Computed values

When unstrained TaP (I41md) is measured, the bulk modulus is 225 GPa (synchrotron XRD in a diamond anvil cell). PET-MAD-S 1.6 (machine-learned potential) predicts that TaP (P-6m2, no. 187) (lattice parameters set to MoP values) has a bulk modulus of 270 GPa. GGA-PBEsol predicts that SnSi5C6 (P31m) has a lattice constant a of 5.462 Å, a lattice constant c of 5.173 Å, a density of 4.116 g/cm³ and a mean distance to the nearest neighbour of 1.905 Å.